DFT results

| Formula | Symmetry | System | Method | Remark | Result | experiment |
|---|---|---|---|---|---|---|
| orthorhombic DyAl3C3 | Pbca, orthorhombic | - | r²SCAN+rVV10 | - | volume 12 Å^3/atom | - |
| hexagonal TlYSe2(0001) surface | P6_3/mmc, hexagonal | - | HSE06, as a correction to r²SCAN+rVV10 | - | ionisation energy calculated with HSE06 3.88 eV; E_vac − E_CBM (HSE06, most stable face) 2.23 eV | - |
| Tc3NiPd2 | P21/m | (010) surface | RPBE | on (010), next to Tc | E_ads(dissociated O2, adjacent fragments, RPBE) -3.87 eV | - |
| orthorhombic TlRhO3 | Pnma, orthorhombic | - | HSE | - | calculated smallest direct gap 0.66 eV; calculated E_g (with SOC) 0.67 eV | - |
| orthorhombic NaGaAlAsTe2 | Pmm2, orthorhombic | - | G0W0 with spin-orbit coupling | - | calculated band gap E_g 1.6 eV | - |
| trigonal Hf4In2C3 | P-3m1, trigonal | - | r²SCAN+rVV10 | - | magnetization M 0.0 μB per atom | - |
| KLiSiAs2 | Fddd | - | r²SCAN | - | magnetization M 0.0 μB per atom | - |
| tetragonal Mg9Sb2PN3 | P4/mmm, tetragonal | - | derived from a search for surface states (r²SCAN) | - | semilocal E_g(surface)/E_g(bulk) 69 % | - |
| Dy6OsO12 | R-3 | - | r²SCAN+rVV10 | - | ΔE_f -3.4 eV per atom | - |
| NdTa3O9 | P21/m | - | r²SCAN | - | volume 13 Å^3/atom | volume = 12.79 Å³/atom (diffraction) |
| MAB phase Mo2AlB2 | Cmmm, orthorhombic | - | GGA-PBEsol | - | magnetization M 0.0 μB per atom | - |
| tetragonal Hf3Zr4TaC4N4 | I4/mmm, tetragonal | H_i defect | r²SCAN | in a cell of 16 atoms | E_bind (single H interstitial) -1.63 eV; effective volume of one added hydrogen atom 2.8 Å³ | - |